{"compound": "Co3PtSi4", "space_group": "R3", "method": "PET-OMat-S (machine-learned potential)", "atomic volume [Å³ per atom]": 11.8}
{"compound": "wurtzite AlP", "space_group": "P63mc", "method": "DFT-PBEsol", "atomic volume [Å³ per atom]": 20.5}
{"compound": "SnSSe", "space_group": "C2/m", "method": "PBE+D3(BJ)", "atomic volume [Å³ per atom]": 24.2}
{"compound": "magnesium chromate", "space_group": "I41/amd", "method": "DFT-PBEsol", "atomic volume [Å³ per atom]": 11.2, "experimental value": "MgCrO4 (Cmcm): volume 11.78 Å³/atom (diffraction)"}
{"compound": "rhombohedral BTO", "space_group": "R3m", "system": "(10-10)-plane biaxial strain: -1.6%", "method": "rigid-ion Morse (force field)", "remark": "doubtful", "atomic volume [Å³ per atom]": 12.6, "experimental value": "unstrained BaTiO3 (R3m): volume 12.83 Å³/atom (diffraction)"}
{"compound": "AgCuAu2Sn2", "space_group": "Cmcm", "system": "+1.2% biaxial strain in the (001) plane", "method": "DFT-PBE", "atomic volume [Å³ per atom]": 20.1}
{"compound": "HZO", "space_group": "Pc", "system": "(010)-plane biaxial strain: +0.75%", "method": "MACE-MPA-0 (machine-learned potential)", "atomic volume [Å³ per atom]": 11.7}
{"compound": "In2AlN3", "space_group": "C2/m", "method": "WC", "atomic volume [Å³ per atom]": 11.5}
{"compound": "Ca3PF3", "space_group": "Pm-3m", "method": "DFT-PBE", "atomic volume [Å³ per atom]": 21.3}
{"compound": "Ge3STe2", "space_group": "I4/mmm", "method": "DFT-PBEsol", "atomic volume [Å³ per atom]": 23.7}
{"compound": "NbWCo6", "space_group": "P-6m2", "method": "DFT-PBE", "atomic volume [Å³ per atom]": 11.8}
{"compound": "Ti2InN MAX phase", "method": "DFT-r2SCAN", "atomic volume [Å³ per atom]": 14.3}